{"formula": "La2RhGa", "sg": "P4/mmm", "xc": "PET-OMat-S (machine-learned potential)", "elastic tensor component C11 [GPa]": 93.25, "elastic tensor component C12 [GPa]": 56.85, "elastic tensor component C13 [GPa]": 47.90, "elastic tensor component C33 [GPa]": 62.53, "elastic tensor component C44 [GPa]": -5.09}
{"formula": "monoclinic InAl3P2Sb2", "sg": "Cm, no. 8", "case": "-1% isotropic strain within the (001) plane", "xc": "r2SCAN+SOC", "energy difference ΔE with respect to the unstrained lattice [meV/atom]": 1.931, "average in-plane stress (σ_xx + σ_yy)/2 (tensile > 0) [GPa]": -1.208}
{"formula": "tetragonal BaSr2Ca3 intermetallic", "sg": "P4/mmm, no. 123", "xc": "HSE12s", "electronic density of states near the Fermi level (within about 0.4 eV) [states/eV per atom]": 1.283}
{"formula": "TiNb3", "sg": "P4/nmm", "xc": "HSE06 hybrid DFT", "E_f [eV atom⁻¹]": 0.05}
{"formula": "tetragonal Cs2MoOF5", "sg": "I4mm, no. 107", "case": "biaxially strained by -3.6% in the (001) plane, cell otherwise fixed", "xc": "PET-OMat-S+D3(BJ) (machine-learned potential)", "remark": "without LO-TO splitting", "maximum zone-center phonon frequency (no LO-TO splitting) [cm^-1]": 848}
{"formula": "triclinic Na2BeGeSe3S", "sg": "P1, no. 1", "case": "biaxially strained by +1.5% in the (001) plane, cell otherwise fixed", "xc": "HLE17", "calculated bandgap energy [eV]": 2.54}
{"formula": "Al2Sn3SiO11", "sg": "P1", "xc": "rVV10", "bulk modulus [GPa]": 38}
{"formula": "tetragonal LaAgMo2O8 (silver lanthanum molybdate)", "sg": "I-4, no. 82", "case": "at a pressure of 5 GPa", "xc": "r2SCAN meta-GGA", "mean atomic volume [Å³/atom]": 13.2}
{"formula": "tetragonal VHfCN", "sg": "I-4m2, no. 119", "xc": "MACE-MPA-0 (machine-learned potential)", "remark": "without LO-TO splitting", "maximum zone-center phonon frequency (no LO-TO splitting) [cm^-1]": 669}
{"formula": "monoclinic SrPb5Te6 (strontium lead telluride)", "sg": "C2/m, no. 12", "xc": "HSE06 hybrid DFT", "a [Å]": 8.029, "cell length b [Å]": 13.90, "length of lattice vector c [Å]": 8.026, "volumetric mass density [g/cm³]": 7.427, "mean nearest-neighbour distance [Å]": 3.254, "lattice angle β of the conventional cell [deg]": 109.5}
{"formula": "orthorhombic ordered Sn0.6Ge0.4", "sg": "Imm2, no. 44", "case": "at a pressure of 2 GPa", "xc": "r2SCAN meta-GGA", "remark": "without LO-TO splitting", "maximum zone-center phonon frequency (no LO-TO splitting) [cm^-1]": 243}
{"formula": "Al3Co4Si4", "sg": "I-43m", "xc": "r2SCAN meta-GGA", "E_f [eV atom⁻¹]": -0.05}
{"formula": "orthorhombic Ta2AlCo5 intermetallic", "sg": "C222, no. 21", "xc": "optB86b-vdW", "remark": "doubtful: it includes the strain energy of another functional's geometry", "mixing enthalpy with respect to I4/mmm TaAl3 and I4/mmm TaCo3 [meV/atom]": -43.24}
{"formula": "tetragonal TaMo5Rh2 intermetallic", "sg": "P-4m2, no. 115", "xc": "DFT (PBEsol)", "bulk modulus [GPa]": 274}
{"formula": "tetragonal lanthanum vanadate", "measured": "LaVO4 (P21/c): volume = 13.91 Å³/atom (diffraction)", "xc": "PET-MAD-S 1.6+D3(BJ) (machine-learned potential)", "mean atomic volume [Å³/atom]": 15.0}
{"formula": "monoclinic LiSbS", "sg": "C2/m, no. 12", "case": "at a pressure of 3 GPa", "xc": "PET-OMAD-S (machine-learned potential)", "mean atomic volume [Å³/atom]": 20.0}
{"formula": "trigonal Rb2KAt3", "sg": "P-3m1, no. 164", "xc": "TM", "direction-averaged hole mass m_h (harmonic mean) [m₀]": 0.883}
{"formula": "GeTe2", "sg": "P42/mnm", "xc": "DFT (PBEsol)", "electronic density of states near the Fermi level (within about 0.2 eV) [states/eV per atom]": 0.816}
{"formula": "tetragonal YCoSi (yttrium cobalt silicide)", "sg": "P4/nmm, no. 129", "xc": "OFR2", "total magnetic moment per atom [μB per atom]": 0.07}
{"formula": "orthorhombic ordered Hg0.25Cd0.75O", "sg": "Pmmm, no. 47", "xc": "r2SCAN meta-GGA", "E_f [eV atom⁻¹]": -0.99}
{"formula": "monoclinic ordered Sr0.75Ca0.25Se2", "sg": "P2, no. 3", "case": "+0.8% [001] uniaxial strain", "xc": "r2SCAN meta-GGA", "remark": "without LO-TO splitting", "maximum zone-center phonon frequency (no LO-TO splitting) [cm^-1]": 249}
{"formula": "tetragonal Mg2CdZnO4 (magnesium cadmium zinc oxide)", "sg": "P-4m2, no. 115", "case": "+1% [001] uniaxial strain", "xc": "HSE06 hybrid DFT", "calculated E_g^dir [eV]": 2.911}
{"formula": "trigonal Hf6CNO", "sg": "P312, no. 149", "case": "-4.5% [1-100] uniaxial strain", "xc": "HSE06 hybrid DFT", "mean atomic volume [Å³/atom]": 15.3}
{"formula": "monoclinic ScYTa2O8 (scandium yttrium tantalum oxide)", "sg": "P2, no. 3", "xc": "DFT (PBEsol)", "lowest zone-center optical phonon frequency (negative if imaginary) [cm^-1]": 90.00, "direction-averaged optical dielectric constant": 4.877, "orientationally averaged refractive index in the long-wavelength limit": 2.208}
{"formula": "tetragonal WPdNi2Ge2 (tungsten palladium nickel germanide)", "sg": "P4mm, no. 99", "xc": "DFT-LDA", "electronic density of states near the Fermi level (within about 0.2 eV) [states/eV per atom]": 0.767}
{"formula": "rhombohedral PtRu intermetallic", "sg": "R-3m, no. 166", "case": "cell parameters taken from PtCu", "xc": "HSE06 hybrid DFT", "calculated bandgap energy [eV]": 0.00}
{"formula": "orthorhombic GaAlAsSb", "sg": "Pmm2, no. 25", "case": "-0.8% isotropic strain within the (001) plane", "xc": "rSCAN", "energy difference ΔE with respect to the unstrained lattice [meV/atom]": 1.184, "average in-plane stress (σ_xx + σ_yy)/2 (tensile > 0) [GPa]": -0.890}
{"formula": "trigonal MgBe2P2 (magnesium beryllium phosphide)", "sg": "P-3m1, no. 164", "measured": "a = 3.65, c = 6.222 Å (Guinier X-ray powder diffraction)", "xc": "HSE06 hybrid DFT", "volumetric mass density [g/cm³]": 2.450, "mean nearest-neighbour distance [Å]": 2.292, "a [Å]": 3.631, "length of lattice vector c [Å]": 6.191, "average distance from the P site to its 4 nearest neighbors [Å]": 2.204}
{"formula": "ZrMo5", "sg": "Cmmm", "xc": "r2SCAN meta-GGA", "mean atomic volume [Å³/atom]": 16.5}
{"formula": "trigonal RbZnGaBr6 (rubidium zinc gallium bromide)", "sg": "P312, no. 149", "xc": "DFT (PBEsol)", "remark": "doubtful", "direction-averaged hole mass m_h (harmonic mean) [m₀]": 1.363}
{"formula": "tetragonal BaSr2CaZn intermetallic", "sg": "P4/mmm, no. 123", "xc": "r2SCAN meta-GGA", "electronic density of states near the Fermi level (within about 0.2 eV) [states/eV per atom]": 1.283, "Drude plasma frequency for light polarized in the basal plane [eV]": 2.302, "c-axis Drude plasma frequency [eV]": 2.499, "in-plane ρλ product [10⁻¹⁶ Ω m²]": 27.93, "ρλ along the c-axis [10⁻¹⁶ Ω m²]": 27.22}
{"formula": "tetragonal Ag4Si (silver silicide)", "sg": "I-42m, no. 121", "xc": "DFT (PBEsol)", "in-plane ρλ product [10⁻¹⁶ Ω m²]": 40.09, "ρλ along the c-axis [10⁻¹⁶ Ω m²]": 33.70, "ν_H": 0.373}